Simulation summary

NbSb4Ti3 (space group P-3m1) was studied in DFT (r2SCAN), where its calculated electronic band gap equals 0.00 eV.
Within r²SCANh, Ba2NbO6Sm (space group Fm-3m) (remark: 4f levels left out) is found to have a calculated electronic band gap of 4.35 eV.
BiKO6Ti2 (space group P4mm) was studied in r²SCAN+rVV10, where its calculated electronic band gap equals 2.73 eV. Experiment gives K0.5Bi0.5TiO3 (alloy, P4mm) an optical gap of 3.01 eV (ceramic, direct-gap Tauc plot, UV-visible Tauc plot).
Within r²SCANh, B2Mg9N8 (space group P63/mmc) is found to have a calculated electronic band gap of 2.58 eV.
Within GW (G₀W₀@r²SCAN), AgCoS2 (space group R-3m) (start: r²SCAN) is found to have a calculated electronic band gap of 1.08 eV.
Pr2O2Se (space group P-3m1) was studied in hybrid DFT (HSE06) (remark: 4f levels left out), where its calculated electronic band gap equals 3.13 eV.
Within r²SCAN+U, Cr3O8Tl (space group C2/m) is found to have a calculated electronic band gap of 1.89 eV.
Within hybrid DFT (HSE06), BaNiO5Y2 (space group Immm) is found to have a calculated electronic band gap of 3.62 eV. Measurements on it find a band gap of 2.3 eV (photoemission and inverse photoemission).